First-principles data

Crystal	Symmetry	System	Method	Remark	Result	expt.
MgYAu₂Zn₂	#164	-	HSE12s	-	DOS within ~0.2 eV of EF 0.399 states/eV per atom	-
NbB₄	#71	-	HSE06	-	computed band gap 0.00 eV	-
Sc2SiO5	Cmc21	-	r²SCAN+rVV10	-	formation energy per atom -3.53 eV atom⁻¹	-
MgCd₂S₃	#156	under biaxial strain of +2.4% in the (0001) plane	PBEsol	without LO-TO splitting	highest optical phonon frequency at Γ 346 cm-1	-
Cu₂CdI₄	#111	-	rSCAN	doubtful: it includes the strain energy of another functional's geometry	formation energy per atom -0.54 eV atom⁻¹	-
VFeCoGa	F-43m	+1.6% biaxial strain in the (001) plane, other dimensions held	PBEsol	-	net spin moment 0.24 μB/atom	-
D03 triiron silicide	-	ε_[001] = -2.4%, uniaxial	PET-OMat-S (machine-learned potential)	-	min. optical phonon freq. at Γ (imag. as negative) 250.9 cm-1	-
indium(II) telluride	#225	-	PBEsol	-	mean atomic volume 29.2 Å³ per atom	volume = 29.22 Å³/atom (diffraction)